r²SCAN gives LuNaSSe (I41md, no. 109) a calculated largest energy gap near the Fermi level of 2.317 eV and a calculated occupied-unoccupied gap of 2.317 eV.
PBE0@PBE gives GeO4Si (C2221, no. 20) a calculated largest energy gap near the Fermi level of 7.216 eV and a calculated occupied-unoccupied gap of 7.216 eV.
HSE06@PBE predicts that the point defect Sb_{Ge} (site 2 of 3) in Ge3N8Si3 (Cc, no. 9) (sublattice concentration 1/6) has a calculated largest energy gap near the Fermi level of 1.664 eV, a calculated occupied-unoccupied gap of 1.080 eV, a net spin magnetic moment per cell of 0.998 Bohr magnetons and a maximum spin magnetic moment on a single atom of 0.164 Bohr magnetons.
HSE06@PBE predicts that a neutral Cd interstitial in Cd3SSe2 (I-4m2) (30-atom cell) has a calculated largest energy gap near the Fermi level of 0.856 eV and a calculated occupied-unoccupied gap of 0.854 eV.
optB88-vdW gives the point defect Li_{i}[0] in β-silicon nitride (28-atom host supercell) a calculated largest energy gap near the Fermi level of 4.526 eV and a calculated occupied-unoccupied gap of 0.000 eV. Experiment gives undoped Si3N4 (amorphous) a band gap of 5.0 eV (approximate value).
GGA-PBEsol gives the point defect Te_{I} in ClI2K3 (P-3m1, no. 164) (sublattice concentration 1/8) a calculated largest energy gap near the Fermi level of 2.823 eV and a calculated occupied-unoccupied gap of 0.000 eV.
GGA-PBE gives the point defect V_{K}[0] (site 2 of 3) in K6O7Si2 (P21/c, no. 14) (30-atom host supercell) a calculated largest energy gap near the Fermi level of 3.616 eV and a calculated occupied-unoccupied gap of 0.000 eV.
SCAN gives Al3N7Sc3Y (R3m, no. 160) a calculated largest energy gap near the Fermi level of 0.628 eV and a calculated occupied-unoccupied gap of 0.628 eV.
WC gives the point defect O_{N} (next to 3 Al and 1 In) in AlInN2 (P3m1, no. 156) (sublattice concentration 1/18) a calculated largest energy gap near the Fermi level of 0.620 eV and a calculated occupied-unoccupied gap of 0.000 eV. In the lab, Al0.5In0.5N (alloy, wurtzite, P63mc) shows an optical gap of 2.56 eV (film, sputtered on sapphire, degenerate n-type 10^20-10^21 cm-3, Burstein-Moss shifted).
revPBE predicts that the point defect O_{i}[0] in Al2GaN4Y (P3m1, no. 156) (32-atom host supercell) has a calculated largest energy gap near the Fermi level of 2.145 eV and a calculated occupied-unoccupied gap of 2.145 eV.
r²SCAN predicts that the point defect Ga_{Si} in β-YDS (16.7% Ga doping) has a calculated largest energy gap near the Fermi level of 5.013 eV and a calculated occupied-unoccupied gap of 0.188 eV.
B3LYP gives the point defect Ti_{Bi} (site 2 of 2) in AlBi2FeO6 (R3, no. 146) (sublattice concentration 1/8) (remark: not the ground state) a calculated largest energy gap near the Fermi level of 2.096 eV, a calculated occupied-unoccupied gap of 0.552 eV, a net spin magnetic moment per cell of 19 Bohr magnetons and a maximum spin magnetic moment on a single atom of 4.115 Bohr magnetons.
HSE06@PBE gives lanthanum tantalate (Cmc21, no. 36) a calculated largest energy gap near the Fermi level of 5.322 eV and a calculated occupied-unoccupied gap of 5.322 eV.
PBE0@PBE predicts that Ge4Se3Te (R3m, no. 160) has a calculated largest energy gap near the Fermi level of 0.599 eV and a calculated occupied-unoccupied gap of 0.599 eV.
AM05 gives AlBN2 (P3m1) a calculated largest energy gap near the Fermi level of 4.013 eV and a calculated occupied-unoccupied gap of 4.013 eV.
LAK predicts that a neutral O vacancy (next to 2 Si) in SnGeSi2O8 (Immm) (36-atom cell) has a calculated largest energy gap near the Fermi level of 3.169 eV and a calculated occupied-unoccupied gap of 3.169 eV.
r²SCAN+rVV10 predicts that a neutral Li interstitial in Ba4Ti2PtO10 (Cmce) (34-atom cell) has a calculated largest energy gap near the Fermi level of 0.987 eV and a calculated occupied-unoccupied gap of 0.986 eV.
HSE06@PBE gives the point defect H_{i}[0] in Al4MgO8Zn (F-43m, no. 216) (28-atom host supercell) (remark: doubtful) a calculated largest energy gap near the Fermi level of 2.387 eV.
DFT-LDA gives the point defect V_{Al}[0] in WZ aluminum arsenide (36-atom host supercell) a calculated largest energy gap near the Fermi level of 1.417 eV and a calculated occupied-unoccupied gap of 0.000 eV. Experimentally, undoped AlAs (F-43m) has a band gap of 2.16 eV (approximate).
r²SCAN predicts that BrCdS2Sb (C2/m, no. 12) has a calculated largest energy gap near the Fermi level of 1.861 eV and a calculated occupied-unoccupied gap of 1.861 eV.
DFT-LDA predicts that the point defect Zr_{Nb} in ferroelectric LN (R3c, no. 161) (sublattice concentration 1/8) has a calculated largest energy gap near the Fermi level of 3.398 eV and a calculated occupied-unoccupied gap of 0.000 eV. As measured, undoped LiNbO3 (R3c) has a band gap of 4.0 eV (approximate).
PBEsol+D3(BJ) gives GaPSZn (R3m, no. 160) a calculated largest energy gap near the Fermi level of 1.751 eV and a calculated occupied-unoccupied gap of 1.751 eV.
PBE0 gives Mo2SSeTe2 (Cm, no. 8) a calculated largest energy gap near the Fermi level of 1.614 eV and a calculated occupied-unoccupied gap of 1.614 eV.
PBEsol0 predicts that GaAlO3 (R32) has a calculated largest energy gap near the Fermi level of 6.660 eV and a calculated occupied-unoccupied gap of 6.660 eV. Experiment gives GaAlO3 (alloy, R-3c) a band gap of 6.45 eV (film, XPS energy-loss onset).
HSE06@PBE gives rock-salt CsF (Fm-3m) a calculated largest energy gap near the Fermi level of 7.373 eV and a calculated occupied-unoccupied gap of 7.373 eV. In experiments on it, the band gap is 10.0 eV.
PBE0 gives Ti substituting for Zr in SiZrO4 (I-4m2) (under -3.6% of biaxial strain in the (001) plane (on the ordered crystal's own axes), 1 in 5) a calculated largest energy gap near the Fermi level of 4.828 eV and a calculated occupied-unoccupied gap of 4.828 eV. As measured, undoped SiZrO4 (amorphous) has a band gap of 6.0 eV.
HSE gives MoS5Se3W3 (Cm, no. 8) a calculated largest energy gap near the Fermi level of 1.345 eV and a calculated occupied-unoccupied gap of 1.345 eV.
HSEsol gives the point defect Zn_{Hg}[0] in HgSeTe2Zn2 (P3m1, no. 156) (24-atom host supercell) a calculated largest energy gap near the Fermi level of 0.740 eV and a calculated occupied-unoccupied gap of 0.740 eV.
r²SCAN gives the point defect P_{Se} (site 3 of 3) in a sheet of MoS3Se3W2 (16.7% P doping) (remark: doubtful: the moment doesn't fit the electron count, so bands are partly filled on this k-mesh) a calculated largest energy gap near the Fermi level of 1.662 eV and a calculated occupied-unoccupied gap of 0.000 eV.
HSE06@PBE predicts that the point defect Zr_{Hf}[0] in HZO (I41/a, no. 88) (24-atom host supercell) has a calculated largest energy gap near the Fermi level of 6.249 eV and a calculated occupied-unoccupied gap of 6.249 eV.
DFT-LDA gives the point defect Sb_{Ge} (site 1 of 5) in Ge5N8Si (Pm, no. 6) (sublattice concentration 1/10) a calculated largest energy gap near the Fermi level of 1.513 eV and a calculated occupied-unoccupied gap of 0.000 eV.
RPBE gives F6VZr (I4/mmm, no. 139) a calculated largest energy gap near the Fermi level of 1.340 eV and a calculated occupied-unoccupied gap of 1.340 eV.